Computed values

DFT (r2SCAN) predicts that AsTeS2 in P1 has a mean atomic volume of 32 Å³/atom.
DFT (r2SCAN) gives GdNiO2 in P21/m a mean atomic volume of 16 Å³/atom.
r2SCAN+rVV10 predicts that BaCuLaSe3 in Pnma has a mean atomic volume of 26 Å³/atom.
r2SCAN+rVV10 gives GdSb2Th in R-3m a mean atomic volume of 31 Å³/atom.
r2SCAN+rVV10 predicts that Ag3Cl8In in C2/m has a mean atomic volume of 24 Å³/atom.
r2SCAN+rVV10 gives CN2Zn in R-3m a mean atomic volume of 10 Å³/atom. Experiment gives CN2Zn (I-42d) a volume of 13.16 Å³/atom (293 K, diffraction).
hybrid DFT (HSE06) gives Ca2Ge3O8 in R-3m a mean atomic volume of 12 Å³/atom.
DFT (r2SCAN) predicts that GdO in Fm-3m has a mean atomic volume of 14 Å³/atom.
r2SCAN+rVV10 gives Ga2OSc6 in Fm-3m a mean atomic volume of 18 Å³/atom.
DFT (r2SCAN) predicts that AgHgS in P21/c has a mean atomic volume of 24 Å³/atom.
DFT (r2SCAN) gives NiAuSn2 in P-3m1 a mean atomic volume of 20 Å³/atom.
r2SCAN+rVV10 predicts that Ruddlesden-Popper Sr3Fe2O6 in I4/mmm has a mean atomic volume of 14 Å³/atom.
DFT (r2SCAN) gives Rh4Ru5 in I4/mmm a mean atomic volume of 14 Å³/atom.
r2SCAN+rVV10 gives Br2NbSe2 in P-1 a mean atomic volume of 26 Å³/atom. When Br2NbSe2 (P-1) is measured, the volume is 26.08 Å³/atom (293 K, diffraction).
r2SCAN+rVV10 gives CoPZr in Pnma a mean atomic volume of 14 Å³/atom.
r2SCAN+rVV10 gives Ba2O3Pd in Immm a mean atomic volume of 17 Å³/atom. As measured, Ba2O3Pd (Immm) has a volume of 17.39 Å³/atom (diffraction).
r2SCAN+rVV10 predicts that 1T-Te2Ti in P-3m1 has a mean atomic volume of 27 Å³/atom. Experimentally, it has a volume of 26.76 Å³/atom (diffraction).
r2SCAN+rVV10 predicts that CaF6Te in Fm-3m has a mean atomic volume of 20 Å³/atom.
r2SCAN+U+rVV10 gives CuF6Sr2 in Cmce a mean atomic volume of 15 Å³/atom. As measured, it has a volume of 14.88 Å³/atom (diffraction).
DFT (r2SCAN) predicts that B2 InRh has a mean atomic volume of 16 Å³/atom. In experiments on it, the volume is 16.32 Å³/atom (diffraction).
DFT (r2SCAN) gives La3Sn in Pm-3m a mean atomic volume of 32 Å³/atom. Experiment gives La3Sn (Pm-3m) a volume of 33.65 Å³/atom (diffraction).
r2SCAN+rVV10 gives Ag8Hg16In7RhSe32 in P1 (no spin) a mean atomic volume of 28 Å³/atom.
DFT (r2SCAN) gives CePd2Si2 in I4/mmm a mean atomic volume of 18 Å³/atom.
DFT (r2SCAN) gives ordered Cd0.5Zn0.5O in R-3m a mean atomic volume of 11 Å³/atom.
r2SCAN+rVV10 predicts that chalcopyrite AgGaTe2 has a mean atomic volume of 30 Å³/atom. When it is measured, the volume is 29.51 Å³/atom (diffraction).
r2SCAN+rVV10 gives rock salt ITl a mean atomic volume of 42 Å³/atom. Measurements on ITl (Pm-3m) find a volume of 36.99 Å³/atom (diffraction).
r2SCAN+rVV10 predicts that CrAsO4 in Pnma has a mean atomic volume of 11 Å³/atom.
rev-vdW-DF2 predicts that AuCs2Zn in R3m has a mean atomic volume of 46 Å³/atom.
r2SCAN+rVV10 predicts that AgAs2CdLa in P3m1 has a mean atomic volume of 24 Å³/atom.
HSEsol gives ordered CdAlSbTe0.875Se0.125 in P1 a mean atomic volume of 31 Å³/atom.
DFT (r2SCAN) gives MnNi4Zn3 in R-3m a mean atomic volume of 12 Å³/atom.
DFT (r2SCAN) gives Ca5Ge8Ni17 in Amm2 a mean atomic volume of 15 Å³/atom.